CuAuBi2Te6 (space group Cm), +2.4% axial strain in the [001] direction by r2SCAN => volume 33.8 Å³/atom
MnH2 (manganese dihydride) (space group I4/mmm), at p = 10 GPa by PBEsol (remark: not the ground state) => volume 5.0 Å³/atom
ZrMo2Se4Te2 (space group Cm) by rVV10 => volume 24.4 Å³/atom
TiFePb (space group Cmcm) by EAM (force field) => volume 19.4 Å³/atom
Mg4Sn3S7 (space group Imm2), at 2 GPa by PET-OMat-S+D3(BJ) (machine-learned potential) => volume 19.7 Å³/atom
Ba2IrNiZn6 (space group R-3m), +1% axial strain in the [1-100] direction by PET-OMat-S (machine-learned potential) => volume 22.4 Å³/atom
K4WO5 (space group I4), biaxially strained by +1% in the (110) plane by PBEsol+D3(BJ)-ATM => volume 16.8 Å³/atom
Mn3Ge (space group Pm-3m) by PET-OMat-S (machine-learned potential) => volume 12.2 Å³/atom
AlB2-type ZrB2 (space group P6/mmm), -1% uniaxial strain along [1-100] by SOGGA => volume 10.0 Å³/atom; vs experiment: unstrained ZrB2 (P6/mmm): volume 10.18 Å³/atom (diffraction)
Al4Zr2C5 (space group R-3m), -1.5% biaxial strain in the (10-10) plane by PBEsol => volume 11.6 Å³/atom; vs experiment: unstrained Al4Zr2C5 (R3m): volume 11.86 Å³/atom (diffraction)
Ti4Pt2Si3Ge (space group Amm2) by HSE06 => volume 14.8 Å³/atom
Nb2Fe3Co (space group P63/mmc), at 12 GPa by GAM (remark: doubtful) => volume 13.0 Å³/atom
SiCP2 (space group P21) by r2SCAN => volume 14.4 Å³/atom
Hf2VGe2 (space group P4/mbm) by PET-OMat-S (machine-learned potential) => volume 17.4 Å³/atom
C4H6N2S2Sn (space group Pmmn), at p = 2 GPa by r2SCAN+D3(BJ) => volume 12.2 Å³/atom; vs experiment: C4H6N2S2Sn (Pmmn) at ambient pressure: volume 13.92 Å³/atom (174 K, diffraction)
Rh8Cu (space group I4/mmm), at 8 GPa by PBEsol => volume 13.1 Å³/atom